formula & space group & system & method & remark & result & experiment \\
\hline
Lu4S5 & I4/m & - & r²SCAN, for the best-conducting or the mean polarisation & - & energy of the lowest plasmon for the best-conducting or the mean polarisation 2.06 eV & - \\
Li$_{4}$LuNaO$_{8}$Si$_{2}$ & Pbcm & - & DFT (r2SCAN) & - & energy of formation -2.82 eV/atom & - \\
MgTi2NH & P3m1 & - & DFT (r2SCAN) & - & volume 12.9 Å³/atom & - \\
barium vanadium nitride (Ba$_{2}$VN$_{3}$) & P$\bar{1}$ & - & r²SCAN+rVV10 & - & volume 18.4 Å³/atom & - \\
protactinium germanide (PaGe) & Fm$\bar{3}$m & - & DFT (r2SCAN) & - & volume 24.9 Å³/atom & - \\
manganese ruthenium arsenide (MnRuAs) & P$\bar{6}$2m & - & DFT (r2SCAN) & - & volume 14.8 Å³/atom & volume = 14.76 Å³/atom (diffraction) \\
Pr4O4TeSe & P4/mmm & - & DFT (r2SCAN) & - & energy of formation -3.18 eV/atom & - \\
Th-Bi compound ThBi & Pm$\bar{3}$m & - & r²SCAN, for the best-conducting or the mean polarisation & above a zero of ε1 at 0.59 eV that is too damped to count & energy of the lowest plasmon for the best-conducting or the mean polarisation 8.47 eV & - \\
SSeTa & Pm & - & DFT (r2SCAN) & - & net moment 0.00 μB/atom & - \\
indium titanium tantalum oxide (InTiTaO$_{6}$) & P4$_{2}$nm & temperature: 300, doping: 19 & DFT (r2SCAN) & - & complexity factor with 10¹⁹ electrons per cm³ at 300 K 0.9; ratio of the best axis's peak power factor with electrons at 300 K to the worst axis's at that doping 1.8; complexity factor with 10¹⁹ holes per cm³ at 300 K 0.90; ratio of the best axis's peak power factor with holes at 300 K to the worst axis's at that doping 1.4 & - \\
NbAl2B6 & P6/mmm & - & DFT (PBEsol) & - & density 4.50 g/cm³; states at Fermi level 0.14 per eV per atom & - \\
LiAlF$_{4}$ (lithium aluminum tetrafluoride) & Cccm & gap: HSE06, wavelength: 589, thickness: 500 & an independent-particle absorption spectrum (r²SCAN, shifted to HSE06's gap) & - & calculated height of the onset of absorption above the band gap 0.64 eV; spread of the onset of absorption between polarisations 0.16 eV; absorption coefficient at 589 nm 0.00 per μm; limiting solar efficiency of a film 500 nm thick 0.0 %; refractive index at 589 nm 1.32; birefringence at 589 nm 0.005 & - \\
beta-silver bismuth diselenide & - & - & DFT (r2SCAN) & - & density 7.93 g/cm³; energy above competing phases -2 meV/atom; cohesive energy 2.87 eV/atom & AgBiSe2 (P-3m1): density = 7.95 g/cm³ (300 K, X-ray density) \\
lanthanum gallium nitride (La$_{3}$GaN) & R$\bar{3}$c & - & DFT (r2SCAN) & - & energy of formation -0.96 eV/atom & - \\
MgGa2GeO6 & R3 & - & hybrid DFT (HSE06) & - & calculated band gap 4.82 eV & - \\
strontium gold silicide (SrAuSi) & P$\bar{6}$m2 & - & linear response in PBEsol & - & electron-phonon coupling λ 0.48 & - \\
As$_{3}$O$_{16}$PSb$_{4}$ & P2$_{1}$/m & - & DFT (r2SCAN) & - & mean mass of the heavier carrier 1.57 mₑ; ratio of the heavier carrier's mean mass to the lighter one's 1.25 & - \\
Sc-Co-Sn compound ScCoSn & Pnma & - & DFT (r2SCAN) & - & energy of formation -0.45 eV/atom & - \\
copper magnesium tantalum oxide (Cu$_{4}$Mg$_{3}$Ta$_{2}$O$_{10}$) & C2/m & - & DFT (r2SCAN) & - & energy of formation -2.24 eV/atom & - \\
TlReO$_{4}$ (thallous perrhenate) & P2$_{1}$3 & - & DFT (r2SCAN) & - & electronic permittivity 3.30; lowest optical vibration at Γ -9 cm⁻¹ & - \\
antiperovskite CSc$_{3}$Sn & - & - & DFT (PBEsol) & - & resistivity at 300 K of a square wire 8 nm wide 54.7 μΩ cm; product of density and phonon-limited resistivity at 300 K 110.0 μΩ cm g/cm³ & - \\
Y4SnGe3O14 & R-3m & - & DFT (r2SCAN) & - & calculated least direct gap 4.10 eV & - \\
Ca-Ni compound CaNi$_{5}$ & P6/mmm & - & r²SCAN, from the Fermi surface & - & mean plasma frequency 4.41 eV & - \\
ZnAs$_{2}$ (zinc diarsenide) & Pna2$_{1}$ & - & r²SCAN+D4 with independent particles and r²SCAN+D4's gap, where absorption reaches 1 per μm & by direct transitions alone, 0.34 eV above the indirect gap & photon energy at which absorption reaches 1 per μm 1.61 eV & - \\